Calculated properties

Ag16Zn8ZrSi7Se32 (I-4, No. 82) was studied in r2SCANh, where its calculated band gap equals 2.03 eV.
Cu2HgSiTeS3 (Cm) was studied in HSE, where its calculated band gap equals 1.24 eV.
Zr5Ti7O24 (Pc) was studied in HSE, where its calculated band gap equals 4.84 eV.
Within HSE, Ba4Ge2Te5Se3 (P1, No. 1) is found to have a calculated band gap of 1.52 eV.
Within HSE, Li2Pb2S3 (C2/m) is found to have a calculated band gap of 1.29 eV.
La11InGa20O48 (F222, No. 22) was studied in HSE, where its calculated band gap equals 4.62 eV.
Hf6PtC4 (Cmcm, No. 63) was studied in HSE, where its calculated band gap equals 0.00 eV.
Ag2CdSiSe4 (I-42m, No. 121) was studied in HSE06+D3, where its calculated band gap equals 1.49 eV.
MgPdF6 (R-3, No. 148) was studied in PBE0, where its calculated band gap equals 5.06 eV.
Within r²SCAN, Lu3Si4 (Immm, No. 71) is found to have a calculated band gap of 0.00 eV.
In the lab, CuInTe2 (I-42d) shows a band gap of 1.06 eV. Within HSE, copper indium telluride (I-42d, No. 122) is found to have a calculated band gap of 1.02 eV.
Ag2CuPSe4 (I-4) was studied in r2SCANh, where its calculated band gap equals 1.32 eV.
Within HSE, Y3CoO6 (Cmc2_1, No. 36) is found to have a calculated band gap of 3.34 eV.
Within HSE, TiGeO4 (I4_1md, No. 109) is found to have a calculated band gap of 3.16 eV.
Within HSE06+D3, SrAl2Te4 (I422, No. 97) is found to have a calculated band gap of 2.07 eV.
Within HSE06+D3, Hg3ZnTe4 (P-43m, No. 215) is found to have a calculated band gap of 0.61 eV.